compound; space group; theory; remark; volume [Å³ per atom]; experiment
Fe6PtPdNi2; P4mm; MACE-MPA-0 (machine-learned potential); -; 12.7; -
Ni2SnAs; Pmmn; DFT-PBEsol; -; 15.2; -
MgZnIn2Si2N6; P1; DFT-PBEsol; -; 11.9; -
Mo2Ta3NbAl2C6; Pm; PET-MAD-S 1.6 (machine-learned potential); -; 11.5; -
Pb6Te3Se2S; Pmm2; HISS; -; 31.5; -
ε-FeSi; P213; MACE-MPA-0 (machine-learned potential); -; 10.7; -
SrMnGe; P4/nmm; DFT-PBEsol; -; 23.7; volume = 24.24 Å³/atom (diffraction)
MgZnCdHgTe4; I-4; MACE-MPA-0+D3(BJ) (machine-learned potential); -; 33.0; -
CaAuInGa; Cmc21; DFT (r2SCAN); -; 21.7; -
HfZr5MnZn5; Imm2; DFT-PBEsol; -; 17.4; -
MgZr2Au3; P4/mmm; EAM (force field); doubtful: it relaxed to a cell whose proportions differ from the given one's by over 8%; 20.6; -
LaAlPbGe; P3m1; DFT (LDA); -; 25.2; -
Lu2SiCl2; C2/m; r2SCAN+D3(BJ); -; 24.4; -
Hf2Zr4FeSn2; Amm2; DFT-PBEsol; -; 20.5; -
RaNa2SiS4; I-42m; DFT (r2SCAN); -; 25.3; -
GaTeSiAs; P3m1; SevenNet-0+D3(BJ) (machine-learned potential); doubtful: it relaxed to a cell whose proportions differ from the given one's by over 8%; 25.5; -